First-principles data

Task: estimate the r²SCAN+rVV10 result for RuFe2Pd (P4/mmm) (-2.4% biaxial strain parallel to (001)) (remark: doubtful).
Answer: total magnetic moment per atom 0.0 Bohr magnetons per atom

Q: What does MACE-MPA-0 (machine-learned potential) give for δ1-MoN?
A: The volume per atom is 10 Å^3/atom.
In the lab, MoN (P63mc) shows a volume of 10.01 Å³/atom (diffraction).

Q: What does DFT (LDA) give for Sb (Pm-3m)?
A: The electronic DOS in a window of about ±0.2 eV centered on the Fermi energy is 0.467 states/eV per atom and the ⟨v_F⟩ is 16.13 10⁵ m/s.

Q: What does DFT-r2SCAN give for a sheet of NbS2 (on the lattice of NbSe2)?
A: The minimum optical phonon frequency ω_min at the Γ point (imaginary modes negative) is 186.9 cm⁻¹.

Q: What does PET-OMAD-S (machine-learned potential) give for a two-dimensional crystal of SnAsSe?
A: The enthalpy of formation is -0.1 eV per atom.

Q: What does DFT-PBE give for a two-dimensional crystal of CaCl2?
A: The enthalpy of formation is -2.4 eV per atom.

Q: What does DFT-r2SCAN give for PtCoO2 (R-3m) (remark: doubtful)?
A: The electronic DOS in a window of about ±0.2 eV centered on the Fermi energy is 0.111 states/eV per atom.

Task: estimate the DFT-PBE result for chalcopyrite MgSiN2 (I-42d) (7.5 GPa).
Answer: a 4.582 angstrom, unit-cell edge length c 7.900 angstrom, calculated density 3.220 g/cm3, ⟨d_NN⟩ 1.828 angstrom, minimum first-shell coordination distance d_min of Si 1.745 angstrom and maximum first-shell bond length around silicon 1.745 angstrom
In experiments on MgSiN2 (Pna21) at ambient pressure, the density is 3.12 g/cm³ (X-ray density, X-ray powder diffraction).